Formula & Space group & System & measured & Functional & Cell volume per atom [Å³/atom] \\
\hline
Lu2O2Se & P-3m1 & - & - & DFT (r2SCAN) & 16.3 \\
SnMgLa & Pnma & - & - & DFT (r2SCAN) & 28.4 \\
1T-SnSe2 & P-3m1 & - & volume = 25.64 Å³/atom (diffraction) & r2SCAN+rVV10 & 26.3 \\
Al2BiI7 & P2_1/m & - & - & r2SCAN+D4 & 42.8 \\
K4CaU3O12 & Im-3m & - & volume = 15.76 Å³/atom (diffraction) & DFT (r2SCAN) & 15.9 \\
SnBaK2Se4 & Fddd & - & - & DFT (PBE) & 35.3 \\
MnCd2O4 & I4_1/amd & - & - & r2SCAN+U & 12.7 \\
CuRh9 & R-3m & - & - & DFT (r2SCAN) & 13.6 \\
Fe2Ti & Fd-3m & no spin & Fe2Ti (P63/mmc): volume = 13.00 Å³/atom (diffraction) & DFT (PBE) & 12.2 \\
NaRuO2 & P-1 & no spin & NaRuO2 (R-3m): volume = 10.84 Å³/atom (diffraction) & r2SCAN+rVV10 & 10.5 \\
Fe4CaO6 & Cmcm & - & volume = 10.61 Å³/atom (diffraction) & r2SCAN+U & 10.6 \\
Hg7MnO2 & C2/m & - & - & DFT (r2SCAN) & 20.5 \\